{"compound": "CrMo3", "space_group": "#225", "system": "at 5 GPa", "method": "revTPSS", "remark": "doubtful", "mean Fermi speed [10⁵ m/s]": 3.644}
{"compound": "Fe3Ag5CoNi", "space_group": "Pm", "method": "PET-OMat-S (machine-learned potential)", "shear modulus (VRH average) [GPa]": 40.11, "polycrystalline Young's modulus (Hill) [GPa]": 108.1, "Poisson's ratio (Voigt–Reuss–Hill average)": 0.348, "polycrystalline P-wave velocity [km s⁻¹]": 4.310, "polycrystalline shear wave velocity [km s⁻¹]": 2.081, "θD^el [K]": 283.8}
{"compound": "LiBrF6", "space_group": "#166", "method": "GGA-PBEsol", "hole effective mass mh* harmonically averaged over directions [m₀]": 1.656, "single-crystal elastic constant C11 [GPa]": 7.36, "single-crystal elastic constant C12 [GPa]": 2.93, "single-crystal elastic constant C13 [GPa]": 5.69, "single-crystal elastic constant C33 [GPa]": 55.06}
{"compound": "NaLi2Ba3SbBi2", "space_group": "Cm", "method": "GGA-PBEsol", "CBM effective mass [m₀]": 0.27}
{"compound": "InScZnO4", "space_group": "#160", "method": "AM05", "mean atomic volume [Å³/atom]": 12.6}
{"compound": "thallium hexafluoroantimonate", "space_group": "#166", "system": "initial structure: R-3m", "method": "HSE06+BSE", "electron–hole binding energy of the lowest direct excitonic state [eV]": 2.789, "lowest bright exciton energy [eV]": 4.045, "real part of the complex refractive index at 589 nm with excitonic effects": 1.713}
{"compound": "Zn2SSe", "space_group": "R3m", "method": "DFT-LDA", "remark": "doubtful: it includes the strain energy of another functional's geometry", "energy relative to the Cm phase [meV atom⁻¹]": -1.88}
{"compound": "Ru7Ni", "space_group": "Fm-3m", "method": "DFT-LDA", "remark": "doubtful", "density of states N(E) averaged over approximately EF ± 0.2 eV [states/eV per atom]": 0.983}
{"compound": "Au4Cu3Hg", "space_group": "#139", "method": "r²SCAN", "formation energy [eV/atom]": 0.00}
{"compound": "Ag2Cu5", "space_group": "#139", "system": "initial structure: I4/mmm", "method": "GGA-PBEsol", "lowest Γ-point phonon frequency excluding acoustic modes (imaginary reported as negative) [1/cm]": 73.75}
{"compound": "TiHfCr", "space_group": "Imma", "method": "GGA-PBEsol", "density of states N(E) averaged over approximately EF ± 0.2 eV [states/eV per atom]": 1.549, "shear modulus (VRH average) [GPa]": 22.29, "polycrystalline Young's modulus (Hill) [GPa]": 63.63, "Poisson's ratio (Voigt–Reuss–Hill average)": 0.427, "polycrystalline P-wave velocity [km s⁻¹]": 4.280, "polycrystalline shear wave velocity [km s⁻¹]": 1.524}
{"compound": "Au6In2Ag", "space_group": "#12", "method": "GGA-PBEsol", "lowest Γ-point phonon frequency excluding acoustic modes (imaginary reported as negative) [1/cm]": -27.12}
{"compound": "LiYbAg2P2", "space_group": "#164", "method": "PET-OMat-S (machine-learned potential)", "formation energy [eV/atom]": -0.64}
{"compound": "V4TiSSe9", "space_group": "#156", "method": "r²SCAN+rVV10", "remark": "doubtful; without LO-TO splitting", "highest Γ-point phonon frequency [1/cm]": 379}
{"compound": "LaCrN2", "space_group": "#152", "method": "r²SCAN", "mean atomic volume [Å³/atom]": 14.4}
{"compound": "Be3Zn3SeTe5", "space_group": "#156", "method": "DFT-LDA", "computed band-gap energy [eV]": 0.90}
{"compound": "TiPdNiAl", "space_group": "P-6m2", "method": "PET-OMat-S (machine-learned potential)", "lowest Γ-point phonon frequency excluding acoustic modes (imaginary reported as negative) [1/cm]": 77.34}
{"compound": "pre-perovskite PbTiO3", "space_group": "I4/m", "system": "at 20 GPa", "method": "r²SCAN", "CBM effective mass [m₀]": 1.00}
{"compound": "Ti4Mo3", "space_group": "#139", "method": "PET-OMat-S (machine-learned potential)", "lowest Γ-point phonon frequency excluding acoustic modes (imaginary reported as negative) [1/cm]": 42.56}
{"compound": "copper indium telluride", "space_group": "#122", "system": "-2.25% uniaxial deformation along [001]", "method": "r²SCAN", "mean atomic volume [Å³/atom]": 30.1, "experiment": "unstrained CuInTe2 (I-42d): volume = 29.33 Å³/atom (diffraction)"}
{"compound": "NaCl-type scandium antimonide", "method": "HSE", "computed band-gap energy [eV]": 0.00}
{"compound": "MnPd4Pt", "space_group": "#12", "system": "+1% biaxial strain parallel to (001)", "method": "CHGNet 0.3.0 (machine-learned potential)", "E(ε) − E(0) [meV atom⁻¹]": 1.661, "mean in-plane stress (negative in compression) [GPa]": 1.613}
{"compound": "C26H10F4S4", "space_group": "P21/c", "system": "at 1.5 GPa", "method": "HSE06+D3(BJ)", "lowest Γ-point phonon frequency excluding acoustic modes (imaginary reported as negative) [1/cm]": 24.01}
{"compound": "Pt4Ni5", "space_group": "I4/mmm", "system": "-0.8% biaxial strain in the (001) plane", "method": "GGA-PBEsol", "net magnetization [Bohr magnetons per atom]": 0.48}
{"compound": "cesium manganese tribromide", "space_group": "#194", "system": "-2% biaxial strain parallel to (0001)", "method": "HISS", "remark": "not the ground state", "computed band-gap energy [eV]": 4.34}
{"compound": "La8As2Sb2SeS3", "space_group": "#12", "method": "PET-OMat-S (machine-learned potential)", "remark": "without LO-TO splitting", "highest Γ-point phonon frequency [1/cm]": 221}
{"compound": "W2SSe3", "space_group": "Cm", "method": "GFN1-xTB (tight binding)", "energy relative to the Imm2 ordering [meV atom⁻¹]": 2.002}
{"compound": "potassium hexafluoroantimonate(V)", "space_group": "#225", "system": "+1.5% uniaxial deformation along [001]", "method": "GGA-PBEsol", "mean atomic volume [Å³/atom]": 23.5}
{"compound": "RbScTe2", "space_group": "P63/mmc", "method": "GGA-PBEsol", "θD^el [K]": 203.2}
{"compound": "Ta5VCr2", "space_group": "#139", "system": "+4.5% biaxial strain parallel to (110)", "method": "GGA-PBEsol", "mean atomic volume [Å³/atom]": 16.2}
{"compound": "Co4NiVS8", "space_group": "#160", "system": "under biaxial strain of +3% in the (0001) plane, other dimensions fixed", "method": "r²SCAN+rVV10", "net magnetization [Bohr magnetons per atom]": 0.21}
{"compound": "LaCu2BiO2Te2", "space_group": "Cmm2", "method": "GGA-PBEsol", "computed band-gap energy [eV]": 0.63}